First-principles data

Task: estimate the LDA result for Al₂C₄Ta₃Ti₃ (#164) (strained +1.5% in shear between [11̄00] and [0001]).
Answer: density of states within about 0.4 eV of the Fermi level 0.313 states/eV per atom

Q: What does PBE give for Se₆SiW₆Zn (#174) (at 6 GPa)?
A: The density of states within about 0.4 eV of the Fermi level is 0.298 states/eV per atom.

Task: estimate the r²SCAN result for C₄Ge₂Si₅Sn (#156).
Answer: density of states within about 0.4 eV of the Fermi level 0.148 states/eV per atom

Q: What does LDA give for Sn2ZrMo2S10 (P-3m1)?
A: The density of states within about 0.4 eV of the Fermi level is 0.364 states/eV per atom and the largest spin moment on one atom is 0.000 μB.

Task: estimate the PBEsol result for CoK₂Se₂ (#72) (nonmagnetic calculation).
Answer: density of states within about 0.4 eV of the Fermi level 1.030 states/eV per atom and energy relative to the ferromagnetic start 243.6 meV per Co atom

Q: What does PBE give for Co₆Ge₃MgSi₃ (#187) (at 6 GPa)?
A: The density of states within about 0.4 eV of the Fermi level is 0.505 states/eV per atom.

Task: estimate the rev-vdW-DF2 result for SSe₆TeTi₄ (#156) (in the Hf₄SSe₆Te lattice) (remark: doubtful).
Answer: density of states within about 0.4 eV of the Fermi level 0.371 states/eV per atom

Q: What does r²SCAN+rVV10 give for Mo₃Se₄Te₄V (#8) (+1% strain applied along the [100] axis)?
A: The density of states within about 0.4 eV of the Fermi level is 0.456 states/eV per atom, the energy relative to the unstrained cell is 0.189 meV/atom and the uniaxial stress, positive in tension is 0.350 GPa.

Task: estimate the PBEsol result for kagome LuMn₆Sn₆ (#191) (nonmagnetic calculation) (remark: doubtful).
Answer: density of states within about 0.4 eV of the Fermi level 1.679 states/eV per atom

Task: estimate the PBE+D3(BJ) result for CdO₂Sn (#6).
Answer: density of states within about 0.4 eV of the Fermi level 0.068 states/eV per atom

Q: What does LDA give for MoS₂Se₂Ti (#156) (+1.5% strain applied along the [112̄0] axis) (remark: doubtful: the average over energy may be far from the value at the Fermi level itself, and can even change the other way)?
A: The density of states within about 0.4 eV of the Fermi level is 0.297 states/eV per atom.

Experimentally, Fe3Ga (Fm-3m) has an ordered moment of 1.7 μB (for Fe).
Task: estimate the TPSS result for D03 Fe₃Ga (spin-polarized, FM).
Answer: density of states within about 0.4 eV of the Fermi level 0.913 states/eV per atom, spin polarisation near the Fermi level -35.42 % and largest spin moment on one atom 2.349 μB

Task: estimate the PBE result for VW3Ge4Si4 (Imm2).
Answer: density of states within about 0.4 eV of the Fermi level 0.289 states/eV per atom

Task: estimate the LDA result for ReS₄W (#164) (remark: doubtful).
Answer: density of states within about 0.4 eV of the Fermi level 0.436 states/eV per atom

Q: What does PBE give for MoS₈Ti₃ (#187) (uniaxial [112̄0] strain of +2.4%, laterally clamped) (remark: doubtful)?
A: The density of states within about 0.4 eV of the Fermi level is 0.278 states/eV per atom.

Q: What does PBEsol give for O₄RuTi (#14) (strained +1.12% in shear between [001] and [010])?
A: The density of states within about 0.4 eV of the Fermi level is 0.648 states/eV per atom, the spin polarisation near the Fermi level is -12.51 %, the largest spin moment on one atom is 0.336 μB, the energy relative to the unstrained cell is 0.472 meV/atom and the shear stress is 1.423 GPa.

Q: What does PBE give for Sr3Ru2O5Br2 (I4/mmm) (-1.5% biaxial strain in the (001) plane)?
A: The density of states within about 0.4 eV of the Fermi level is 0.616 states/eV per atom.

Task: estimate the PBE result for Ta3AlC2 (P63/mmc) (-1.5% biaxial strain in the (0001) plane).
Answer: density of states within about 0.4 eV of the Fermi level 0.167 states/eV per atom, energy relative to the unstrained cell 9.610 meV/atom and mean in-plane stress, positive in tension -7.894 GPa

Task: estimate the PBEsol result for Hf₂NbO₈Zr (#25) (under biaxial strain of +1.5% in the (001) plane) (remark: doubtful).
Answer: density of states within about 0.4 eV of the Fermi level 0.253 states/eV per atom

Q: What does BLYP give for TaWN2 (Cm)?
A: The density of states within about 0.4 eV of the Fermi level is 0.426 states/eV per atom.

Task: estimate the PBE result for HfNbO₈Zr₂ (#115) (under biaxial strain of +3% in the (110) plane) (remark: doubtful).
Answer: density of states within about 0.4 eV of the Fermi level 0.251 states/eV per atom

Q: What does rVV10 give for alpha-silver difluoride?
A: The density of states within about 0.4 eV of the Fermi level is 0.597 states/eV per atom.

Q: What does revPBE give for Sn7Si5 (P3m1) (-1% biaxial strain in the (0001) plane)?
A: The density of states within about 0.4 eV of the Fermi level is 0.127 states/eV per atom.

Task: estimate the PBEsol result for Co₄MgS₆ (#148).
Answer: density of states within about 0.4 eV of the Fermi level 0.549 states/eV per atom

Q: What does PBE give for O₄TiV (#47) ((001) plane strained biaxially by -1.5%, remaining dimensions unchanged)?
A: The density of states within about 0.4 eV of the Fermi level is 0.376 states/eV per atom, the spin polarisation near the Fermi level is 88.68 %, the largest spin moment on one atom is 1.026 μB and the mean in-plane stress, positive in tension is -9.667 GPa.

Task: estimate the PBE result for CrFeNi2P2 (P-62m).
Answer: density of states within about 0.4 eV of the Fermi level 0.785 states/eV per atom, spin polarisation near the Fermi level -19.76 % and largest spin moment on one atom 1.750 μB

Q: What does PBEsol give for NbO₄V (#119) (nonmagnetic calculation)?
A: The density of states within about 0.4 eV of the Fermi level is 0.462 states/eV per atom.

Task: estimate the LDA result for Ba₃FeN₃ (#176).
Answer: density of states within about 0.4 eV of the Fermi level 0.418 states/eV per atom and largest spin moment on one atom 1.387 μB

Task: estimate the PBEsol result for CoNi₄Si₁₀ (#139) (under biaxial strain of -0.5% in the (001) plane).
Answer: density of states within about 0.4 eV of the Fermi level 0.233 states/eV per atom, energy relative to the unstrained cell 0.389 meV/atom and mean in-plane stress, positive in tension -0.791 GPa

Task: estimate the PBE result for FeNi₂Ti₂Zr (#11) (under biaxial strain of +2% in the (001) plane).
Answer: density of states within about 0.4 eV of the Fermi level 0.777 states/eV per atom

Task: estimate the PBE result for Au4Ag2Pd3Sb3 (P3m1) (on the lattice of Au4Cu2Pd3Sb3).
Answer: density of states within about 0.4 eV of the Fermi level 0.471 states/eV per atom

Task: estimate the LDA result for AsOTa (#14).
Answer: density of states within about 0.4 eV of the Fermi level 0.415 states/eV per atom